r2SCAN meta-GGA predicts that IrCoSi$_{2}$ (Pmc2$_{1}$, no. 26) (remark: doubtful: it includes the strain energy of another functional's geometry) has an energy of formation of -0.58 eV per atom. DFT (PBEsol) gives WZ InP a lattice constant a of 4.145 Å, a lattice constant c of 6.803 Å, a density of 4.782 g/cm³ and a mean distance to the nearest neighbour of 2.541 Å. In the lab, InP (P63mc) shows a = 4.142, c = 6.801 Å (nanostructure, X-ray diffraction). In the lab, InP (zincblende, F-43m) shows a density of 4810 kg/m³ (298 K). HSE06 hybrid DFT gives ordered CdSe$_{0.75}$Te$_{0.25}$ (P3m1, no. 156) a calculated smallest direct gap of 0.920 eV. HSE06 hybrid DFT predicts that Sc$_{2}$YAlO$_{6}$ (R3, no. 146) has a calculated band gap of 6.50 eV. PBE+D3(BJ) predicts that GaAlCO (P3m1) (+1.2% uniaxial strain along [0001]) has a density of states within about 0.2 eV of the Fermi level of 0.084 states/eV per atom. rSCAN predicts that TiNbCN (P4/mmm, no. 123) (at the lattice parameters of HfNbCN) has a density of states within about 0.2 eV of the Fermi level of 0.416 states/eV per atom and a mean Fermi velocity of 6.839 10⁵ m/s. PET-OMAD-S (machine-learned potential) predicts that Mo$_{3}$P (I$\bar{4}$2m, no. 121) (+0.5% (001) biaxial strain) has a volume of 14.3 Å³ per atom. Experimentally, unstrained Mo3P (I-42m) has a volume of 14.46 Å³/atom (173 K, diffraction). DFT (PBEsol) gives Cd2SeS (P-4m2) (+1.5% biaxial strain in the (001) plane, other dimensions held) an energy relative to the unstrained cell of 3.632 meV/atom and a mean in-plane stress, positive in tension of 1.691 GPa. DFT (PBE) gives ordered Si$_{0.5}$Ge$_{0.5}$ (R$\bar{3}$m, no. 166) an elastic constant C33 of 162.7 GPa and an elastic constant C44 of 49.52 GPa. DFT (PBE) gives Ti$_{2}$Co$_{3}$Ag (R$\bar{3}$m, no. 166) a volume of 14.0 Å³ per atom. DFT (PBE) gives Ga2AlP3 (I-4m2) (-0.8% biaxial strain in the (001) plane) a lattice constant a of 3.864 Å, a lattice constant c of 16.61 Å, a density of 3.473 g/cm³, a mean distance to the nearest neighbour of 2.375 Å, a shortest distance from P to its first shell of neighbours of 2.374 Å and a longest distance from P to its first shell of neighbours of 2.380 Å. PET-OMat-S (machine-learned potential) gives PtFeNi2 (R3m) (remark: without LO-TO splitting) a top optical phonon of 273 cm⁻¹. r2SCAN meta-GGA predicts that FeB$_{2}$ (Pnma, no. 62) (-2% (010) biaxial strain) has a calculated smallest direct gap of 0.728 eV. r2SCAN meta-GGA predicts that ordered Cd$_{0.5}$Zn$_{0.5}$Sn$_{0.5}$Ge$_{0.5}$O$_{3}$ (R3, no. 146) (under +5.4% shear between [0001] and [1$\bar{1}$00]) has a calculated band gap of 2.13 eV. GFN1-xTB (tight binding) predicts that ordered In$_{0.75}$Al$_{0.25}$N (Pm, no. 6) (-1.5% (100) biaxial strain) has an energy relative to the unstrained cell of 3.618 meV/atom and a mean in-plane stress, positive in tension of -2.343 GPa. rVV10 predicts that ordered Sr$_{3}$Si$_{0.5}$Ge$_{0.5}$O (Pmma, no. 51) (+1.6% (001) biaxial strain) has a calculated smallest direct gap of 0.168 eV.